First-principles data

PBEsol predicts that BaCaSb4 [Pm] (+0.8% biaxial strain in the (001) plane) has a calculated band gap Eg of 0.00 eV. r2SCAN gives WO3 [Pm-3m] a calculated band gap Eg of 0.94 eV. In experiments on WO3 (phase not stated), the band gap is 2.8 eV (indirect, approximate). r2SCAN predicts that Cd3Mn2Te5 [R-3m] (spins ferromagnetic) has a calculated band gap Eg of 0.00 eV. PBE0@PBE gives wurtzite magnesium sulfide a calculated band gap Eg of 5.19 eV. PBEsol gives IrZn [P6_3/mmc] a calculated band gap Eg of 0.00 eV. HSE06 predicts that ZrSiSe4 [P-4m2] (at 0.5 GPa) has a calculated band gap Eg of 0.00 eV. GW (G0W0 from PBE) predicts that InGa2N3 [P3m1] has a calculated band gap Eg of 0.95 eV. GW (G0W0 from PBE) gives FePI [Pmn2_1] (-1% uniaxial strain along [010]) a calculated band gap Eg of 0.69 eV. PBE0@PBE predicts that CdHgS2 [P-4m2] (+1% uniaxial strain along [110]) has a calculated band gap Eg of 1.85 eV. optB88-vdW gives Sc2GaB3N6 [Cm] a calculated band gap Eg of 0.69 eV. GW (G0W0 from LDA) predicts that WS2 [P63/mmc] (+2% biaxial strain in the (0001) plane, other dimensions held) has a calculated band gap Eg of 1.25 eV. In the lab, WS2 (layered van der Waals crystal, P63/mmc) shows a band gap of 1.4 eV (300 K, ionic liquid-gated ambipolar transistor transfer curves). HSE06@PBE predicts that Rb2PdF6 [Fm-3m] has a calculated band gap Eg of 4.49 eV. PBE0@PBE predicts that cubic indium phosphide [F-43m] (-1% biaxial strain in the (001) plane) has a calculated band gap Eg of 2.03 eV. In experiments on unstrained InP (zincblende, F-43m), the band gap is 1.34 eV (300 K, direct). PBEsol gives KCuI3 [P6_3/mmc] a calculated band gap Eg of 0.00 eV. PBE gives TiBi2S6 [Fdd2] a calculated band gap Eg of 1.11 eV. PBEsol predicts that Ga5YN6 [P3m1] has a calculated band gap Eg of 1.51 eV. LDA predicts that TiZrS4 [P-3m1] (on the lattice of HfZrS4) has a calculated band gap Eg of 0.28 eV. HSE06 gives PbFCl-type CaFBr a calculated band gap Eg of 6.62 eV. PBEsol gives Al3AsSb2 [P3m1] (+3% shear strain between [0001] and [1-100]) a calculated band gap Eg of 0.35 eV. PBEsol gives Cd2LaTaN4 [I-4m2] (on the lattice of Ca2LaTaN4) a calculated band gap Eg of 0.00 eV. PBEsol gives MnFe2Pt3 [P2/m] a calculated band gap Eg of 0.00 eV. r2SCAN+D3(BJ) predicts that InGaAlP3 [Cm] (+0.8% biaxial strain in the (100) plane) has a calculated band gap Eg of 1.91 eV. LDA (VWN) predicts that lead tin fluoride (PbSnF4) [C222_1] (started as C2221 (form 1)) has a calculated band gap Eg of 3.06 eV. In experiments on PbSnF4 (fluorite, Fm-3m), the band gap is 3.5 eV (quenched to room temperature). revPBE gives Rh2AuAg [P2/m] (on the lattice of Pt2AuAg) a calculated band gap Eg of 0.00 eV. PBEsol predicts that Tl-2201 (Tl2Ba2CuO6) [I4/mmm] (-1.5% biaxial strain in the (100) plane) has a calculated band gap Eg of 0.00 eV. r2SCAN gives VTi2NbSi8 [Amm2] (on the lattice of HfTi2NbSi8) a calculated band gap Eg of 0.00 eV. PW91 gives HfTi3Si4 [Pmmm] a calculated band gap Eg of 0.00 eV. PBE+U gives CuInC2O6 [R-3] (at 4.5 GPa) a calculated band gap Eg of 1.99 eV. HSE06 gives W2Se3Te [P3m1] a calculated band gap Eg of 1.22 eV. HSE06@PBE gives NaMg4LaSb4 [P2/m] (on the lattice of NaMg4LaBi4) a calculated band gap Eg of 0.96 eV. HSE06@PBE predicts that CsBiF6 [R-3] has a calculated band gap Eg of 5.07 eV. PBE gives wurtzite aluminum nitride [P6_3mc] (+1% biaxial strain in the (0001) plane) a calculated band gap Eg of 4.29 eV. Measurements on unstrained AlN (adamantine, P63mc) find a band gap of 6.2 eV (300 K).